compound  symmetry  system  functional  remark  result  observed
c-boron nitride  -  under 3 GPa  DFT (r2SCAN)  -  lattice parameter a 3.604 angstrom; calculated density 3.521 g/cm³; avg. NN distance r_NN 1.561 angstrom  BN (cubic, F-43m) at ambient pressure: density = 3.49 g/cm³ (polycrystal, compact pressed at 2440 C, no residual graphitic BN, water immersion); BN (zinc blende, F-43m): a = 3.615 Å (high-pressure form)
Pb₂Cd₂SnTe₅  R3m  (0001) in-plane biaxial strain of +0.75%  DFT (r2SCAN)  -  lattice parameter a 4.502 angstrom; c lattice constant 54.30 angstrom; calculated density 7.296 g/cm³; avg. NN distance r_NN 3.149 angstrom; minimum first-shell coordination distance d_min of Pb 3.238 angstrom; longest Pb bond length in the first coordination shell 3.250 angstrom  -
PbGa₂O₄  Cc  +1.5% biaxial (001) strain at constant perpendicular cell length  DFT-PBE  doubtful  effective mass of electrons 0.82 mₑ  -
SnGeO₄  P2/c  -  WC  -  effective mass of electrons 0.16 mₑ  -
LiCa2Tl  Fm-3m  -  PBE+D3(BJ)  -  cell volume per atom 27.3 Å³ per atom  -
Cs₄NaLiSb₂Cl₁₂  I4/mmm  uniaxial strain ε = -3% along [001]  PET-OMat-S+D3(BJ) (machine-learned potential)  -  cell volume per atom 30.0 Å³ per atom  -
TaNbVN₃  P6̄  (112̄0) in-plane biaxial strain of +2%  DFT-PBEsol  -  lattice strain Δd/d_0 of the (112̄0) planes -1.391 %  -
romarchite (tin monoxide)  -  (001) in-plane biaxial strain of +1%  rVV10  -  cell volume per atom 18.9 Å³ per atom  unstrained SnO (P4/nmm): volume = 17.46 Å³/atom (diffraction)
lanthanum copper oxytelluride (LaCuOTe)  P4/nmm  -  DFT-PBEsol  without LO-TO splitting  highest-frequency Γ mode without LO–TO splitting 403 cm-1  -
ZrNb₃Al₂C₂  P3m1  under 3 GPa  DFT (LDA)  -  cell volume per atom 14.5 Å³ per atom  -
wurtzite aluminum phosphide  -  (112̄0) in-plane biaxial strain of -3.6%  LAK  -  calculated E_g 1.92 eV  unstrained AlP (zincblende, F-43m): band gap = 2.42 eV (300 K, indirect)
InGa₃TeSe₃  P3m1  [11̄00]–[112̄0] shear strain: +3.6%  PBE+D3(BJ)  without LO-TO splitting  highest-frequency Γ mode without LO–TO splitting 289 cm-1  -
GeSiO4  P2/c  +2% biaxial strain in the (001) plane  DFT (r2SCAN)  -  effective mass of electrons 0.31 mₑ  -
TiSnSe₄  -  free-standing 2D crystal, strained -0.75% along both in-plane axes  DFT-PBE  -  work function φ 5.74 eV  -
Mg₅ZnO₆  P2/m  uniaxial strain ε = -2.4% along [001]  rigid-ion Morse (force field)  -  E(ε) − E(0) 4.485 meV/atom; uniaxial stress σ (positive in tension) -6.264 GPa  -
delafossite silver indium oxide  R3̄m  -  DFT-PBE  -  calculated density 6.882 g/cm³; avg. NN distance r_NN 2.127 angstrom; lattice parameter a 3.340 angstrom; c lattice constant 19.09 angstrom; average distance from the Ag site to its 2 nearest neighbors 2.098 angstrom  a = 3.276, c = 18.875 Å (3-layer polytype, powder X-ray diffraction)